Simulation summary

Q: What does PBEsol give for AgCrSeTe (R3m) (+3% biaxial strain in the (0001) plane, other dimensions held)?
A: The nearest-neighbor distance averaged over all atoms is 2.486 Å, the minimum distance from Te to its nearest neighbors is 2.681 Å and the maximum first-shell bond length around tellurium is 2.837 Å.

Task: estimate the r²SCAN result for Ti$_{6}$C$_{5}$N (P$\bar{3}$m1) (on the lattice of Zr6C5N).
Answer: theoretical E$_{g}$ 0.00 eV

Task: estimate the SevenNet-l3i5 (machine-learned potential) result for Ti$_{3}$Nb$_{3}$Al$_{2}$C$_{4}$ (P3m1).
Answer: min. optical phonon freq. at Γ (imag. as negative) 49.02 cm-1

Task: estimate the LAK result for SnSi4C5 (R3m) (+3% biaxial strain in the (0001) plane, other dimensions held).
Answer: theoretical E$_{g}$ 1.81 eV

Q: What does PBE+D3(BJ) give for wurtzite aluminium arsenide (P6$_{3}$mc) (on the lattice of GaAs)?
A: The compression modulus is 69 GPa.
In the lab, unstrained AlAs (F-43m) shows a bulk modulus of 74 GPa (X-ray diffraction in a diamond anvil cell).

Task: estimate the GW (G0W0 from PBE) result for GaAsP$_{2}$Te$_{6}$ (R3).
Answer: theoretical smallest valence-to-conduction band gap at the same k-point 0.805 eV

Task: estimate the PBEsol result for HfZr3S8 (Cmmm).
Answer: average volume per atom 19.4 Å3/atom

Q: What does PBEsol give for hafnium(IV) silicate (Cmmm)?
A: The static k value is 21.8.
Experiment gives HfSiO4 (amorphous) a static permittivity of 11.